## Bi$_{3}$SbTe$_{6}$ (space group R-3m, No. 166), R-3m order with 0% unlike pairs
r2SCAN+rVV10 results
crystal density: 7.274 g/cm³
average nearest-neighbor distance ⟨d$_{NN}$⟩: 3.088 Å
lattice parameter a: 4.370 Å
lattice constant c: 125.4 Å

## Ag$_{2}$HgSnS$_{2}$Se$_{2}$ (space group P1, No. 1), P1 order with 50% unlike pairs
DFT-PBEsol results
average DOS within approximately ±0.4 eV of the Fermi level: 0.198 states/eV per atom
ΔE vs. C2 order: 41.80 meV/atom

## Ba$_{6}$SSe$_{3}$Te$_{2}$ (space group C2/m, No. 12), -2.4% biaxial strain in the (100) plane, other dimensions held
PET-OMat-S+D3(BJ) (machine-learned potential) results
ΔE vs. the undeformed cell: 14.62 meV/atom
mean in-plane stress σ$_{∥}$ (positive = tensile): -2.786 GPa

## rock-salt niobium carbide
MS2 results
average volume per atom: 11 Å3/atom
measured: volume = 11.16 Å³/atom (diffraction)

## Zn$_{2}$N (space group P4$_{2}$/mnm, No. 136), on the lattice of Co2N
DFT-PBEsol results
average DOS within approximately ±0.2 eV of the Fermi level: 0.410 states/eV per atom

## Sc5AsO4 (space group Immm)
DFT-r2SCAN results
formation energy: -2.6 eV/atom

## antifluorite magnesium germanide (space group Fm-3m, No. 225)
vdW-DF-cx results
bulk modulus B: 52 GPa
measured: bulk modulus = 54.6 GPa (single crystal, from measured single-crystal elastic constants)

## Ba$_{3}$SnO$_{4}$ (space group Amm2, No. 38)
DFT-r2SCAN results
calculated bandgap energy: 2.0 eV